Calculated properties

Ba2O6SnZr in P4/mmm, (001)-plane biaxial strain: +2.4%; PBEsol; V/N: 14.8 Å3/atom
Ba2BiTaO6 in Pmm2, +1.5% biaxial strain in the (100) plane; PBE (remark: without LO-TO splitting); maximum zone-center phonon frequency (no LO-TO splitting): 745 cm^-1
AsBaNbO6 in P312; HSE06@PBE; calculated minimum direct band gap: 3.783 eV
zirconium(IV) oxide in P42/nmc, -4.5% biaxial strain parallel to (100), zero out-of-plane strain; RPBE (remark: doubtful); hole eff. mass (directional harmonic avg.): 1.055 m0
high quartz (silicon(IV) oxide), (10-10)-plane biaxial strain: -0.75%; PBE+D3(BJ); V/N: 13.7 Å3/atom [expt.: unstrained SiO2 (P6222): volume 13.23 Å³/atom (diffraction)]
CoIr in Pm, -3% biaxial strain parallel to (010), zero out-of-plane strain; PBE; net magnetization: 0.70 μB per atom
TiSiO4 in Cmmm; AM05; hole eff. mass (directional harmonic avg.): 1.844 m0
GeO6Si2 in C222, +2.4% biaxial strain parallel to (001), zero out-of-plane strain; PBEsol; mean nearest-neighbour distance: 1.647 Å; distance from silicon to the closest atom in its first coordination shell: 1.634 Å; first-shell Si bond distance (max.): 1.635 Å
ZrNbZn2 in Amm2; PBE; formation energy: -0.07 eV/atom
Pb6CdSe7 in R-3m; PBEsol; formation energy: -0.53 eV/atom
AlCoNiPt in Pmmm, +2% uniaxial strain parallel to [001]; LDA; N(E) within ~0.2 eV of E_F: 1.123 states/eV per atom; mean Fermi speed: 2.267 10⁵ m/s; spin polarization around the Fermi energy: -50.18 %; largest atomic spin magnetic moment: 1.142 Bohr magnetons
MoZn3 in Pm-3m; SevenNet-l3i5 (machine-learned potential); polycrystalline longitudinal elastic wave velocity v_l: 4.668 km/s; v_t (polycrystal): 2.039 km/s; θ_D from elastic constants: 279.7 K
C5W6 in C2/m; PET-OMat-S (machine-learned potential); softest optical mode frequency at q = 0 (negative if unstable): 96.20 cm^-1
InScSe2 in I4/mcm; LDA; theoretical density: 5.278 g cm⁻³; mean nearest-neighbour distance: 2.745 Å; lattice parameter a: 7.676 Å; c: 6.785 Å; mean distance d_avg of the 4 nearest atoms from the Sc site: 2.561 Å
Cl2CsK in R-3m, P = 6 GPa; PBEsol (remark: without LO-TO splitting); maximum zone-center phonon frequency (no LO-TO splitting): 205 cm^-1
B2 RhY; r²SCAN (remark: without LO-TO splitting); maximum zone-center phonon frequency (no LO-TO splitting): 147 cm^-1
Ge3Si5 in Amm2, -2.4% strain along [010], no Poisson relaxation; LDA; mean nearest-neighbour distance: 2.339 Å; distance from silicon to the closest atom in its first coordination shell: 2.323 Å; first-shell Si bond distance (max.): 2.370 Å
Al2CoRu in P4/mmm; PBE; N(E) within ~0.2 eV of E_F: 0.571 states/eV per atom; mean Fermi speed: 3.818 10⁵ m/s
Al2AsP in P3m1, +2% biaxial strain parallel to (0001), zero out-of-plane strain; LDA; calculated minimum direct band gap: 1.931 eV
CdHg5S6 in Pm, (001)-plane biaxial strain: -1.5%; PET-OMat-S (machine-learned potential); strain energy per atom: 3.343 meV/atom; mean in-plane stress (negative in compression): -1.355 GPa
face-centered cubic copper, (110)-plane biaxial strain: +3%; PBE; V/N: 12.4 Å3/atom [expt.: unstrained Cu (Fm-3m): volume 11.49 Å³/atom (180 K, diffraction)]
stibiocolumbite (NbO4Sb), (001)-plane biaxial strain: -1%; PBEsol; V/N: 13.2 Å3/atom [expt.: unstrained NbO4Sb (Pna21): volume 13.47 Å³/atom (diffraction)]
cadmium dichloride in P-3m1; PBE+D3(BJ); V/N: 25.1 Å3/atom [expt.: CdCl2 (R-3m): volume 24.94 Å³/atom (diffraction)]
C5Si3Ti2 in R3m; PBE (remark: doubtful); effective mass of electrons: 1.00 m0
HfO8Zr3 in P1, (001)-plane biaxial strain: -1.5%; PBE; V/N: 11.8 Å3/atom
PdSi6Sr2Zn in Cm, P = 20 GPa; revPBE; calculated energy gap: 0.00 eV
Al3InN4 in P3m1, -2.4% uniaxial strain parallel to [0001]; PET-OMat-S (machine-learned potential); strain energy per atom: 6.366 meV/atom; uniaxial tensile stress (negative in compression): -6.791 GPa
Ge4SSe2Te in Pm, Pm-type order, 22% pairs of dissimilar atoms; LDA (remark: doubtful: it includes the strain energy of another functional's geometry); energy difference ΔE with respect to the Pm arrangement having 44% dissimilar-atom pairs: -2.522 meV/atom
CuPt in P-6m2; r²SCAN; N(E) within ~0.2 eV of E_F: 0.391 states/eV per atom; mean Fermi speed: 8.090 10⁵ m/s
B4GaN5 in R3m; r²SCAN+rVV10; hole eff. mass (directional harmonic avg.): 0.880 m0
InGaBi2 in P4/mmm, +4.5% biaxial strain in the (001) plane; LDA; V/N: 27.4 Å3/atom
BaCaNb2O6 in Amm2; PBE (remark: doubtful); N(E) within ~0.2 eV of E_F: 0.249 states/eV per atom